DFT results

With MACE-MPA-0+D3(BJ) (machine-learned potential), we obtain for Mg2Cu3SbO6 (R-3c) (biaxially strained by -1.6% in the (10-10) plane) a volume of 12 Å³/atom.

With hybrid DFT (HSE06), we obtain for NaBrF (I4/mmm) a volume of 20 Å³/atom.

Calculations on Sr4GeSeI2 (P2/m) with DFT (PBEsol) yield a volume of 35 Å³/atom.

With MACE-MPA-0 (machine-learned potential), we obtain for Rb3OsO4 (I4/mmm) a volume of 21 Å³/atom.

Calculations on A15 Nb3Sb (-2% axial strain in the [001] direction) with DFT (PBEsol) yield a volume of 18 Å³/atom. Measurements on unstrained Nb3Sb (Pm-3n) find a volume of 18.19 Å³/atom (diffraction).

With DFT (PBEsol), we obtain for Heusler-type Mn3Si (remark: doubtful) a volume of 11 Å³/atom. Experimentally, it has a volume of 11.67 Å³/atom (diffraction).

Calculations on CaTaNbRu3 (I4/mmm) with PET-OMat-S (machine-learned potential) yield a volume of 17 Å³/atom.

With DFT (r2SCAN), we obtain for TiO2(B) (C2/m) (-0.5% axial strain in the [100] direction) a volume of 12 Å³/atom. When unstrained TiO2 (P42/mnm) is measured, the volume is 10.40 Å³/atom (diffraction).

Calculations on Mg2HfGeO6 (R3) with PET-MAD-S 1.6+D3(BJ) (machine-learned potential) yield a volume of 10 Å³/atom.

With DFT (r2SCAN), we obtain for ZnSnCl6 (R-3) a volume of 23 Å³/atom.

With DFT (PBEsol), we obtain for Pb2CdZnSe4 (Pm) (pressure: 0.5 GPa) a volume of 30 Å³/atom.

Calculations on Y6Ag4AlGa (C2/m) (biaxially strained by +0.8% in the (010) plane) with DFT (r2SCAN) yield a volume of 24 Å³/atom.